First-principles data

Compound; Space group; Case; Theory; Remark; Result; measured
Zr₂PtS₃Te₃; Cm; -; vdW-DF3-opt1; -; E_form -0.96 eV/atom; -
Zn₂TiO₄ (dizinc titanate); C2/m; -; MACE-MPA-0 (machine-learned potential); -; E_form -2.20 eV/atom; Zn2TiO4 (Fd-3m): formation enthalpy = -1650 kJ/mol (298 K, experimental value quoted from Kubaschewski's tables)
FeB-type titanium monosilicide; Pnma; applied [100]–[010] shear of +3.38%; DFT-LDA; -; theoretical E_gap 0.00 eV; unstrained TiSi (Pnma): band gap = 0 eV (metallic, no gap)
PbSn₄GeSi₂; I4̄; -; r2SCAN meta-GGA; -; theoretical E_gap 0.00 eV; -
francium silver sulfide (FrAg₃S₂); P3̄m1; -; r2SCAN meta-GGA; -; average volume per atom 32.5 Å3/atom; -
SrCu2Al; C2/m; -; DFT (PBEsol); doubtful: the k-mesh, or the interpolation on it, may be too coarse; DOS within ~0.4 eV of E_F 0.529 states/eV per atom; -
TiGeSi; P4/mmm; at the lattice parameters of WGeSi; DFT (PBEsol); -; theoretical E_gap 0.00 eV; -
zirconium titanium vanadium sulfide (ZrTiV₂S₈); C2/m; -; rVV10; -; "DOS within ~0.4 eV of E_F 0.523 states/eV per atom; spin polarisation of the electronic states near the Fermi level 67.16 %; polycrystalline shear modulus in the Voigt-Reuss-Hill approximation 26.90 GPa; Hill-averaged Young's modulus 66.66 GPa; highest Gamma-point phonon wavenumber of the calculated cell 345.9 1/cm; largest single-site spin moment (m_max) 0.988 Bohr magnetons"; -